Simulation summary

## ZnHgSeTe (P3m1, #156), (11-20) face, slab thickness = 4.3 Å
LAK results
electron affinity (EA): 3.6 eV

## titanium dioxide (TiO2), (100) thin film, thickness of about 12 Å, with substitution of the outermost O by Se
PBE results
electron affinity (EA): 5.3 eV

## ZrSnS4 (P2/m), sheet, 1 layer
PBE+D3(BJ) results
electron affinity (EA): 6.2 eV

## BiSbSe3 (R3m, #160), isolated sheet, 1 ML
LDA results
remark: doubtful
electron affinity (EA): 5.2 eV

## Al2Ga2SiO8 (C2/m, #12), (001) face, slab thickness = 7.5 Å
r²SCAN+D4 results
electron affinity (EA): 4.6 eV

## Bi2Sb4Se6Te3 (C2/m), sheet, 1 layer
r²SCAN+D3(BJ) results
electron affinity (EA): 4.6 eV

## ordered AlP0.8As0.2 (Imm2, #44), (100) face, slab thickness = 7.8 Å
HSE06@PBE results
electron affinity (EA): 4.0 eV

## rock-salt barium sulfide, (110) face, slab thickness = 6.7 Å
revPBE+D3 results
electron affinity (EA): 1.5 eV
observed: BaS (cubic, Fm-3m): electron affinity 0.84 eV (800 K)

## cadmium metastannate (CdSnO3), (0001) thin film, thickness t ≈ 15 Å (ordered-cell indices), Sr substitution at the outermost Cd sites
HSE06@PBE results
electron affinity (EA): 1.1 eV

## aluminum arsenide (AlAs) (Pa-3, #205), (001) face, slab thickness = 7.0 Å
PBEsol results
electron affinity (EA): 4.0 eV
observed: AlAs (F-43m): electron affinity 3.5 eV (300 K)

## zinc-blende InP (F-43m), (110) surface, 8.3 Å film
LDA results
electron affinity (EA): 4.1 eV
observed: electron affinity 4.4 eV ((110) face, derived from the photoelectric threshold)

## AlGaIn2N4 (P3m1, #156), (11-20) face, slab thickness = 8.4 Å
PBE0@PBE results
electron affinity (EA): 4.0 eV

## 1T-PtSe2 (P-3m1), sheet, 2 layers
rev-vdW-DF2 results
electron affinity (EA): 4.7 eV

## Nb2O5 (Pmmn), (010) surface, 6.4 Å film
HSE06@PBE results
electron affinity (EA): 3.3 eV
observed: Nb2O5 (phase not stated): electron affinity 4.25 eV (from conduction band minimum versus vacuum)

## 1T-hafnium diselenide, isolated sheet, 1 ML
PBE+D3(BJ) results
electron affinity (EA): 5.0 eV

## ordered Sn0.5Ge0.25Si0.25 (R3m, #160), (11-20) face, slab thickness 4.3 Å, H-passivated
LDA results
electron affinity (EA): 3.1 eV

## baddeleyite (zirconium dioxide), (010) face, slab thickness = 10.5 Å
HSE06@PBE results
electron affinity (EA): 1.3 eV
observed: ZrO2 (phase not stated): electron affinity 2.5 eV

## BiSbSeTe2 (R3m, #160), isolated sheet, thickness of 2 layers
PBE+D3(BJ) results
remark: doubtful
electron affinity (EA): 4.1 eV

## Al2AsSb (R3m), (11-20) surface, 6.3 Å film
r²SCAN+rVV10 results
electron affinity (EA): 5.0 eV

## ZrSSe (P3m1, #156), isolated sheet, thickness of 3 layers
HSE06@PBE results
remark: doubtful
electron affinity (EA): 4.9 eV

## β-indium monoselenide, isolated sheet, thickness of 3 layers
rVV10 results
electron affinity (EA): 5.1 eV
observed: InSe (layered, R3m): electron affinity 4.45 eV (few layers)

## indium monotelluride (InTe) (P63/mmc, #194), isolated sheet, thickness of 3 layers
LDA results
electron affinity (EA): 4.6 eV

## ordered In0.5Al0.5N (R3m, #160), (11-20) face, slab thickness = 9.9 Å
LAK results
electron affinity (EA): 4.0 eV

## ZnHg2SeTe2 (Imm2, #44), (100) face, slab thickness = 4.4 Å
PBE+D3(BJ) results
electron affinity (EA): 3.8 eV

## In4TeSeS2 (Pm, #6), isolated sheet, thickness of 2 layers
rev-vdW-DF2 results
remark: doubtful
electron affinity (EA): 5.3 eV

## Hf2ZrS3Se3 (Cm), sheet, 2 layers
HSE06@PBE results
electron affinity (EA): 4.8 eV

## Rb2ClBr (P4/mmm), (110) surface, 14.5 Å film
r²SCAN results
electron affinity (EA): 1.0 eV

## beta-GaAlO3, (100) face, slab thickness = 11.8 Å
LDA results
electron affinity (EA): 4.4 eV

## magnesium oxide (MgO) (Fm-3m, #225), (001) face, slab thickness = 8.4 Å
HSE06 results
electron affinity (EA): 1.4 eV
observed: MgO (Fm-3m): electron affinity 1 eV

## corundum-type In2O3 (R-3c), (0001) surface, 7.3 Å film
rVV10 results
electron affinity (EA): 5.1 eV
observed: In2O3 (Ia-3): electron affinity 4.5 eV

## IrTaSi2 (Pmn21, #31), (100) face, slab thickness = 4.1 Å
LDA results
electron affinity (EA): 4.8 eV

## ordered W0.5Mo0.5O3 (Pm, #6), isolated sheet, thickness of 2 layers
vdW-DF-C09 results
remark: doubtful
electron affinity (EA): 7.1 eV